{"formula": "calcite-type magnesium carbonate", "lab value": "C33 = 156 GPa (magnesite), C44 = 54.8 GPa (magnesite), C66 = 93 GPa (Brillouin scattering)", "xc": "HSE06+D3", "elastic constant C33 [GPa]": 162, "elastic constant C44 [GPa]": 60.3, "elastic constant C66 [GPa]": 98.0}
{"formula": "chalcopyrite cadmium silicon diphosphide", "xc": "vdW-DF2", "elastic constant C33 [GPa]": 86.0, "elastic constant C44 [GPa]": 49.8, "elastic constant C66 [GPa]": 44.6}
{"formula": "calcite calcium carbonate", "sg": "R-3c, #167", "lab value": "C33 = 84 GPa (calcite), C44 = 34.2 GPa (calcite, single crystal, 298 K), C66 = 43.3 GPa (calcite, single crystal)", "xc": "r2SCAN0", "elastic constant C33 [GPa]": 92.5, "elastic constant C44 [GPa]": 37.9, "elastic constant C66 [GPa]": 49.3}
{"formula": "GdPdBi", "sg": "F-43m, #216", "xc": "PBE+D3", "elastic constant C33 [GPa]": 137, "elastic constant C44 [GPa]": 38.9, "elastic constant C66 [GPa]": 38.9}
{"formula": "face-centered cubic elemental rhodium", "lab value": "C44 = 184 GPa (fcc, 300 K)", "xc": "PBEsol", "elastic constant C33 [GPa]": 470, "elastic constant C44 [GPa]": 211, "elastic constant C66 [GPa]": 211}
{"formula": "diamond-cubic germanium", "lab value": "C44 = 67.1 GPa (single crystal, 298 K)", "xc": "vdW-DF-cx", "elastic constant C33 [GPa]": 113, "elastic constant C44 [GPa]": 59.6, "elastic constant C66 [GPa]": 59.6}
{"formula": "hedenbergite (CaFeSi2O6)", "xc": "rev-vdW-DF2", "elastic constant C33 [GPa]": 242, "elastic constant C44 [GPa]": 48.7, "elastic constant C66 [GPa]": 66.9}
{"formula": "ammonium chloride", "sg": "P-43m, #215", "xc": "PBE0", "elastic constant C33 [GPa]": 44.4, "elastic constant C44 [GPa]": 10.0, "elastic constant C66 [GPa]": 10.0}
{"formula": "MnP-type cobalt monophosphide", "xc": "vdW-DF2", "elastic constant C33 [GPa]": 208, "elastic constant C44 [GPa]": 75.0, "elastic constant C66 [GPa]": 73.4}
{"formula": "delta3-molybdenum mononitride", "xc": "OFR2", "elastic constant C33 [GPa]": 750, "elastic constant C44 [GPa]": 269, "elastic constant C66 [GPa]": 173}
{"formula": "manganese bismuth telluride", "sg": "R-3m, #166", "xc": "r2SCAN", "elastic constant C33 [GPa]": 22.3, "elastic constant C44 [GPa]": 9.7, "elastic constant C66 [GPa]": 21.4}
{"formula": "rock-salt PbSe", "sg": "Fm-3m", "lab value": "C44 = 15.9 GPa (300 K)", "xc": "PBEsol", "elastic constant C33 [GPa]": 139, "elastic constant C44 [GPa]": 17.1, "elastic constant C66 [GPa]": 17.1}